Simulation summary

With PBEsol+SOC, we obtain for W2CSi (space group R-3m) (remark: doubtful: it includes the strain energy of another functional's geometry) an enthalpy of formation of 0.06 eV/atom.
Experimentally, Cu2ZnGeS4 (stannite, I-42m) at ambient pressure has a band gap of 2.25 eV (300 K, direct). With PBE0, we obtain for stannite-type Cu2ZnGeS4 (at 4 GPa) a calculated minimum vertical band gap of 2.569 eV.
Calculations on Ga8P7As (space group Cm) with MACE-MPA-0+D3(BJ) (machine-learned potential) yield an enthalpy of formation of -0.40 eV/atom.
With LDA+U, we obtain for InMnO3 (space group P63/mmc) (spins alternating (0001) planes) (remark: doubtful: it includes the strain energy of another functional's geometry) an energy difference ΔE with respect to the ferromagnetically initialised state of 5.13 meV per Mn atom.
Calculations on a sheet of Sb2Te3 (+0.5% biaxial strain in its plane) with PBE+D3(BJ) yield an elastic strain energy of 0.347 meV per atom and an average in-plane stress σ2D (+ tensile, − compressive) of 0.385 N/m.
As measured, MnTe (P63/mmc) has a formation enthalpy of -108.7 kJ/mol (powder, 298 K, EMF with liquid electrolyte). With DFT-PBEsol, we obtain for NiAs-type MnTe an enthalpy of formation of -0.06 eV/atom.
Calculations on InGaNAs (space group R3m) (+3% shear strain between [0001] and [1-100]) with LAK (remark: doubtful: the k-mesh, or the interpolation on it, may be too coarse) yield a density of states within about 0.2 eV of the Fermi energy of 0.069 states/eV per atom.
Calculations on Ni6Ge2P (space group P-62m) (+2% biaxial strain in the (0001) plane) with DFT-PBEsol yield a lattice strain perpendicular to the (0001) planes of -3.607 %.
Calculations on WMo3Se8 (space group P-6m2) with rev-vdW-DF2 yield an electron effective mass m* of 0.56 m_0.
Calculations on Li16Nb2N8O (space group R-3) with SevenNet-l3i5 (machine-learned potential) yield an atomic volume of 9.8 Å³/atom.
With r²SCAN+rVV10, we obtain for BePb4SSe4 (space group I4mm) (remark: doubtful: it includes the strain energy of another functional's geometry) an enthalpy of formation of -0.55 eV/atom.
With DFT-PBE, we obtain for Na2TaNbO6 (space group P4/mmm) a c33 of 422.2 GPa, a c44 of 76.89 GPa, a Voigt-Reuss-Hill Poisson ratio ν_VRH of 0.260, a longitudinal sound velocity vl (polycrystalline) of 7.780 km/s, a transverse wave speed cT in a polycrystalline solid of 4.433 km/s and a Debye temperature (elastic) of 630.6 K.